Calculated properties

At the r²SCANh level, CaLi2SiO4 (space group I-42m) shows a calculated E_g of 7.15 eV.

At the HSE06 level, SmHS (space group P-6m2) (remark: 4f levels left out) shows a calculated E_g of 2.48 eV.

According to r²SCAN+D4, (PCl3)(P4O9) (space group R3m) has a volume per atom of 18.7 Å³/atom.

According to HSE06, tetragonal scheelite ReTlO4 (spin polarization neglected) has a calculated E_g of 4.64 eV.

According to r2SCAN, Sr2BaCl6 (space group I4/mmm) has a calculated smallest valence-to-conduction band separation at the same k-point of 5.79 eV.

According to r²SCAN+rVV10, Yb2Ba3O5Br (space group P4/mmm) has a formation energy from the elements of -3.10 eV/atom.

According to r²SCANh, CuFeO5As (space group C2/c) has a formation energy from the elements of -1.34 eV/atom.

At the r²SCAN+rVV10 with independent particles and HSE06's gap, where absorption reaches 1 per μm level, TlCsCl3 (space group Fm-3m) (gap: HSE06, wavelength: 1064, thickness: 500) (remark: by direct transitions alone, 0.66 eV above the indirect gap) shows a threshold energy hν for an absorption coefficient of 1 per micron of 2.16 eV.

At the r²SCAN+rVV10 level, BeCs2SiO4 (space group F-43m) shows a volume per atom of 14.3 Å³/atom.

At the r²SCAN+rVV10 level, HfGeS3 (space group P2_1/m) shows a magnetization M of 0.00 Bohr magnetons per atom.

Measurements on LuPO4 (I41/amd) find a density of 6.53 g/cm³. According to r2SCAN, scheelite-type LuPO4 has a ρ of 7.18 g/cm³, an energy above the lowest-energy combination of other phases of 78 meV/atom and a cohesive energy of 6.36 eV/atom.

At the HSE06 level, WNiN2 (space group P6_3/mmc) shows a calculated E_g of 0.98 eV.

At the HSE06 level, ordered Ba0.5Sr0.5Zr0.5Ti0.5O3 (space group F-43m) shows a calculated E_g of 3.95 eV.

According to r²SCAN+D4, P2S18 (space group C2) has a ρ of 1.91 g/cm³ and an energy above the lowest-energy combination of other phases of 39 meV/atom.

According to r2SCAN, RbAlO2 (space group Fd-3m) has a magnetization M of 0.00 Bohr magnetons per atom.

At the PBE level, BiAsO4 (space group P3_121) shows a magnetization M of 0.00 Bohr magnetons per atom.

At the r²SCAN+U level, FeNi2Ba3O8 (space group P2_1/m) (remark: the magnetic order is undecided) shows a magnetization M of 0.14 Bohr magnetons per atom.

According to r²SCAN+U+rVV10, MoPoCl2 (space group Cm) has a highest magnetic moment on any atom of 2.24 μ_B, a J_s of 0.00 T and an energy advantage of parallel spin alignment over the best alternative arrangement of -48.4 meV per magnetic atom.

At the r²SCAN+rVV10 level, CdBi2S4 (space group Fd-3m) shows a ρ of 5.87 g/cm³, an energy above the lowest-energy combination of other phases of 42 meV/atom and a cohesive energy of 3.18 eV/atom.

According to r²SCAN+rVV10, AlY3C3 (space group Pmma) has a formation energy from the elements of -0.53 eV/atom.

At the r2SCAN level, InTi5C4 (space group R-3m) shows a volume per atom of 12.1 Å³/atom.

According to r2SCAN, NiReB (space group Pnma) has a rigidity modulus of 136 GPa and an E-modulus of 360 GPa.

At the r²SCAN0 level, RbLiF2 (space group C2/c) shows a calculated E_g of 9.92 eV.

As measured, WPbO4 (I41/a) has a volume of 15.04 Å³/atom (290 K, diffraction). At the r2SCAN level, WPbO4 (space group I4_1/amd) shows a volume per atom of 17.4 Å³/atom.

At the r²SCAN+U level, In3PO4 (space group R3) shows a magnetization M of 0.00 Bohr magnetons per atom.

At the r2SCAN level, PdSrBaH6 (space group Aea2) shows a volume per atom of 13.1 Å³/atom.

At the r2SCAN level, TlFeC2O6 (space group R-3c) shows a formation energy from the elements of -1.43 eV/atom.

Experiment gives NaIO4 (I41/a) a formation enthalpy of -429.3 kJ/mol (298.15 K). According to r2SCAN, scheelite-type NaIO4 (space group I4_1/a) has a formation energy from the elements of -0.69 eV/atom.

At the PBE level, PtIrErSi2 (space group P4/nmm) shows a formation energy from the elements of -1.09 eV/atom.

According to HSEsol, GaLaBaO4 (space group Pnma) has a magnetization M of 0.00 Bohr magnetons per atom.

At the r²SCAN+rVV10 level, Ni(ClO4)2 (space group R-3) shows a volume per atom of 12.3 Å³/atom.

According to r²SCAN+rVV10, hollandite Cr4KO8 has a ρ of 4.51 g/cm³, an energy above the lowest-energy combination of other phases of -5 meV/atom, a cohesive energy of 5.30 eV/atom and a DOS at the Fermi level of 0.24 per eV per atom.